Computed values

1. D019 Co₃Mo, molybdenum-site antimony, 1/6 substitution: PBEsol density of states within about 0.4 eV of the Fermi level 0.969 states/eV per atom, spin polarisation near the Fermi level -2.08 %, net spin moment of the cell 3.784 μB, largest spin moment on one atom 0.301 μB
2. SrCuNiP2 in I-4m2, Co substituting for Ni, 1 in 5: r2SCAN+rVV10 density of states within about 0.4 eV of the Fermi level 0.367 states/eV per atom
3. tetragonal Al₂Ru₃Ta in P4/mmm, tantalum-site zirconium, 1/4 substitution: LDA density of states within about 0.4 eV of the Fermi level 0.483 states/eV per atom
4. Cu4O3 in I41/amd: r²SCAN density of states within about 0.4 eV of the Fermi level 0.170 states/eV per atom, spin polarisation near the Fermi level -8.81 %, largest spin moment on one atom 0.627 μB; vs experiment: ordered moment = 0.46 μB (single crystal, for Cu, single-crystal neutron diffraction)
5. tetragonal Ga₃ZnAu₄La₂ in P4̄m2: HISS density of states within about 0.4 eV of the Fermi level 0.450 states/eV per atom
6. Ag3Al5 in P2/m, neutral Al vacancy (next to 5 Ag and 7 Al), 32-atom cell: MS-PBEl density of states within about 0.4 eV of the Fermi level 0.329 states/eV per atom
7. YPtAs in P63/mmc: MGGAC density of states within about 0.4 eV of the Fermi level 0.257 states/eV per atom
8. trigonal Mo₂WTaN₄ in P3̄m1, neutral vacancy on the tantalum sublattice, 32 atoms/cell: LDA density of states within about 0.4 eV of the Fermi level 0.380 states/eV per atom